Simulation summary

| crystal | symmetry | case | functional | remark | result | measured |
|---|---|---|---|---|---|---|
| PdPt2Si4Ti | Pm | (001) in-plane biaxial strain of -3% | r²SCAN | - | lattice constant a 5.388 Å; lattice constant b 3.417 Å; lattice constant c 6.409 Å; density 9.244 g/cm³; mean distance to the nearest neighbour 2.445 Å; shortest distance from Si to its first shell of neighbours 2.410 Å | - |
| SiTe2 | I-42d | - | GW (G₀W₀@PBE) | - | computed smallest direct gap 1.912 eV | - |
| rock-salt AlAs | - | - | PBEsol+D3 | - | volume 17.8 Å³/atom | AlAs (F-43m): volume = 22.67 Å³/atom (diffraction) |
| AsClCuIn | - | atomically thin sheet | DFT-LDA | doubtful | density of states within about 0.2 eV of the Fermi level 0.511 states/eV per atom | - |